r2SCAN meta-GGA gives MgTi2 in I4/mmm a shear modulus of 41.4 GPa, a Young's modulus of 105 GPa, a Poisson's ratio of 0.27, a ρ of 3.53 g/cm3, a B of 77.7 GPa and a universal elastic anisotropy index of 5.8.

HSE06 hybrid DFT gives Na₃Pm₂HoSe₆ in C2/m (remark: 4f levels left out) a theoretical smallest valence-to-conduction band separation at the same k-point of 3.00 eV.

r2SCAN+U gives Ba₂InMoO₆ in R-3m a μ_0M of 0.078 T.

r2SCAN+rVV10 gives SnSb in Cmcm a free-carrier plasma frequency of 7.07 eV, a root mean square (RMS) electron velocity on the Fermi surface of 12.6 ×10⁵ m/s, a bulk resistivity × electron mean free path of 13.1 ×10⁻¹⁶ Ω m², a smallest principal plasma frequency of 2.58 eV, a ħω_p (max) of 8.99 eV and a resistivity scaling figure of merit ρλ for the best axis of 9.17 ×10⁻¹⁶ Ω m².

r2SCAN+rVV10 gives Ba₂Bi₃ in P4/mbm a volume of 38.4 Å³/atom. Experimentally, Ba2Bi3 (Immm) has a volume of 38.43 Å³/atom (293 K, diffraction).

r2SCAN meta-GGA gives CdSiP2 in I-42d an average QTAIM atomic volume of Cd of 20.7 Å³, an average QTAIM atomic volume of Si of 8.8 Å³ and an average QTAIM atomic volume of P of 27.7 Å³.

r2SCAN+rVV10 gives Cu(IO₃)₂ in P2₁/m an average QTAIM atomic volume of Cu of 9.0 Å³, an average QTAIM atomic volume of I of 15.9 Å³ and an average QTAIM atomic volume of O of 14.3 Å³.

r2SCAN meta-GGA predicts that Gd2Te4SO14 in P-1 has an average partial charge on gadolinium by Bader partitioning of 2.28 e, an average partial charge on tellurium by Bader partitioning of 2.43 e, an average partial charge on sulfur by Bader partitioning of 4.08 e and an average partial charge on oxygen by Bader partitioning of -1.31 e.

r2SCAN+U predicts that NiCo₃F₈ in P1 has a d ln μ/d ln V of the magnetic moment μ of 0.06 and a B of 82.6 GPa.

r2SCAN meta-GGA predicts that NbFe₄Ru in F-43m (remark: metallic, and in good metals electrons carry most of the heat) has a Pugh's ratio B/G of 1.98, a longitudinal acoustic velocity of 6.00 km s⁻¹, a transverse acoustic velocity of 3.30 km s⁻¹, an average sound velocity of 3.67 km s⁻¹, a θ_D of 463 K and a κ_ph,min of 1.3 W/(m K).

r2SCAN meta-GGA predicts that Ti2Co2Ni in Cmcm has a net spin moment of 0.06 μB per atom.

r2SCAN meta-GGA predicts that Sr₂AgGa₄Sn₃ in P-4m2 has a wavelength of the reflectance dip of 490 nm and a reflectivity at the dip of 56 %.